Computed values

hexagonal ZrNbRuC [P-6m2] was studied in DFT (LDA), where its V/N equals 13.9 Å³/atom.

Within PET-MAD-S 1.6 (machine-learned potential), trigonal K4SeSO6 [P3m1] (-1% (0001) biaxial strain) is found to have a V/N of 18.2 Å³/atom.

tetragonal CaPdRuGe2 [I-4m2] was studied in DFT-PBEsol, where its V/N equals 17.8 Å³/atom.

Within EAM (force field), monoclinic Ti4MoWAl6 [C2/m] is found to have a V/N of 17.4 Å³/atom.

tetragonal Zr4Au [I4/mmm] was studied in DFT (r2SCAN), where its V/N equals 21.9 Å³/atom.

Within hybrid DFT (HSE06), ZnIn3PTe4 [P1] is found to have a V/N of 32.2 Å³/atom.

Within AM05, C54-titanium disilicide is found to have a V/N of 13.7 Å³/atom. Experiment gives it a volume of 14.14 Å³/atom (diffraction).

Within PET-OMAD-S (machine-learned potential), Cu3Au-type Ni3Sn (-0.8% uniaxial strain parallel to [001]) is found to have a V/N of 12.4 Å³/atom. When unstrained Ni3Sn (Pm-3m) is measured, the volume is 13.03 Å³/atom (diffraction).